hybrid DFT (HSE06) run on KBiRu2O6 [Imm2], -4.5% uniaxial strain along [001] finished: theoretical electronic band gap = 0.00 eV
PBE+D3 run on In2GaAl2N5 [R3m] finished: electron effective mass = 0.13 mₑ
GLLB-SC run on titanium(IV) oxide [Fd3̄m, cubic] finished: electron effective mass = 1.16 mₑ [lab value: TiO2 (anatase, I41/amd): electron mass 1 m_e (smallest effective mass, slightly oxygen-deficient)]
RPBE run on hcp elemental lithium finished: polarization-averaged intraband plasma energy = 6.506 eV, unscreened plasma energy in the basal plane = 6.375 eV, c-axis Drude plasma frequency = 6.761 eV, orientation-averaged ρλ product = 9.767 10⁻¹⁶ Ω m², (ρλ)_ab = 10.04 10⁻¹⁶ Ω m², ρλ product along [001] = 9.271 10⁻¹⁶ Ω m² [lab value: Li (Im-3m): plasma energy 6.4 eV (Drude fit to optical data), plasma energy 6.4 eV (by fitting optical data)]
PET-OMat-S+D3(BJ) (machine-learned potential) run on γ-gallium monoselenide [R3m, rhombohedral] finished: mean atomic volume = 24.5 Å^3/atom [lab value: GaSe (P63/mmc): volume 24.13 Å³/atom (diffraction)]
DFT-PBE run on Hf3Zr4N7 [Immm] finished: ρ = 9.919 g/cm3, average nearest-neighbor distance = 2.260 Å, a-axis length = 3.225 Å, lattice parameter b = 4.567 Å, unit-cell edge length c = 22.70 Å, Zr-site bond length averaged over the 6 nearest neighbours = 2.305 Å
DFT (LDA) run on PbAl₂ZrO₆ [R32, rhombohedral] finished: reciprocal of the direction-averaged inverse hole effective mass = 1.143 mₑ
MACE-MPA-0 (machine-learned potential) run on ZrTa₂Si₃ [P3̄m1, trigonal] finished: elastic stiffness c44 = 145.1 GPa
DFT-PBE run on AuCu4Al5 [C2/m] finished: DOS near EF (about ±0.2 eV) = 0.217 states/eV per atom
DFT-PBEsol run on SnSiO₄ [I4̄, tetragonal] (remark: without LO-TO splitting) finished: highest-frequency Γ mode without LO–TO splitting = 938 cm⁻¹
hybrid DFT (HSE06) run on wurtzite aluminum monophosphide [P6₃mc, hexagonal], strained +2.25% in shear between [112̄0] and [0001] finished: theoretical minimum direct band gap = 3.243 eV [lab value: unstrained AlP (zincblende, F-43m): smallest direct gap 3.62 eV (300 K, excitonic gap, photoluminescence)]
rev-vdW-DF2 run on Mg₂CdCuO₄ [P4mm, tetragonal] finished: E_form = -1.61 eV/atom
HSE06@PBE run on wurtzite aluminium nitride [P6₃mc, hexagonal] finished: theoretical electronic band gap = 5.38 eV [lab value: band gap 6.2 eV (2H, direct)]
DFT (r2SCAN) run on Rb₂Fe₂Si₂O₇ [P3̄1m, trigonal] finished: maximum local spin moment = 3.670 μ_B
DFT-PBEsol run on Mn₂NiO₃ [P3̄m1, trigonal], uniaxially strained by -2.4% along [0001] finished: mean atomic volume = 9.6 Å^3/atom
PBE+D4 run on 3C-SiC [F-43m], +3% biaxial strain in the (110) plane finished: energy difference ΔE with respect to the unstrained lattice = 30.93 meV atom⁻¹, average in-plane normal stress (+ tensile, − compressive) = 15.31 GPa
DFT (r2SCAN) run on SiSb [P6/mmm] finished: DOS near EF (about ±0.2 eV) = 0.462 states/eV per atom, Fermi velocity averaged over the Fermi surface = 14.05 10⁵ m/s
rev-vdW-DF2 run on B₂NSb [P6̄m2, hexagonal] (remark: doubtful) finished: unit-cell edge length c = 6.416 Å
DFT-PBE run on MoGeSi [P4mm] finished: DOS near EF (about ±0.4 eV) = 0.168 states/eV per atom
DFT (r2SCAN) run on GaAlAs₂ [Cm, monoclinic] finished: a-axis length = 14.89 Å, lattice parameter b = 4.002 Å, unit-cell edge length c = 9.557 Å, ρ = 4.486 g/cm3, average nearest-neighbor distance = 2.452 Å, lattice parameter β (conventional cell) = 105.9 degrees
DFT-PBEsol run on Li₂PtH₄ [I4/mmm, tetragonal] finished: ρ = 5.484 g/cm3, average nearest-neighbor distance = 1.806 Å, a-axis length = 4.746 Å, unit-cell edge length c = 5.727 Å, Li-site bond length averaged over the 8 nearest neighbours = 2.206 Å
DFT-PBE run on V₂MnCoAs₂ [R3m, rhombohedral], (112̄0) in-plane biaxial strain of -3% (remark: doubtful: the gap is so narrow that the bands may be crossed or inverted) finished: theoretical minimum direct band gap = 0.130 eV
DFT-PBE run on PdNiGe₂ [Pmn2₁, orthorhombic], uniaxially strained by +1.5% along [001] finished: theoretical electronic band gap = 0.00 eV
DFT-PBEsol run on LuBiGa₂O₆ [P4/mmm, tetragonal] finished: softest optical mode frequency at q = 0 (negative if unstable) = -190.1 cm⁻¹
LDA+SOC run on Sn₂S₃Se [Cm, monoclinic], ordered P3m1 structure (remark: doubtful: it includes the strain energy of another functional's geometry) finished: total-energy difference E − E(ordered P2/m) = 3.060 meV atom⁻¹
DFT (LDA) run on CsTlTiF6 [P3m1] (remark: doubtful) finished: reciprocal of the direction-averaged inverse hole effective mass = 2.658 mₑ
DFT-PBEsol run on Cu2HOI [Pnma] finished: a-axis length = 10.69 Å, lattice parameter b = 4.956 Å, unit-cell edge length c = 6.478 Å, ρ = 5.245 g/cm3, average nearest-neighbor distance = 1.726 Å, shortest bond length from O to its first coordination sphere = 0.983 Å
DFT-PBE run on Li₂Ag₂Sn₂Sb₃As [Fmm2, orthorhombic] finished: mean atomic volume = 27.2 Å^3/atom
PET-OMat-S (machine-learned potential) run on InGaAl₄Sb₆ [P3m1, trigonal] finished: modulus of rigidity (Hill average) = 25.47 GPa, Young's modulus (Voigt–Reuss–Hill average) = 64.28 GPa, elastic stiffness c11 = 82.72 GPa, elastic stiffness c12 = 28.30 GPa, elastic stiffness c13 = 22.95 GPa, elastic stiffness c33 = 91.42 GPa
PBE+U run on Gd₃Au₆Ga₂ [Im3̄m, cubic] finished: a-axis length = 9.884 Å
BLYP+D3(BJ) run on B₃N₂P [Imm2, orthorhombic] finished: theoretical minimum direct band gap = 1.200 eV
TPSS run on CuPF₄ [R3̄m, rhombohedral] finished: mean atomic volume = 12.2 Å^3/atom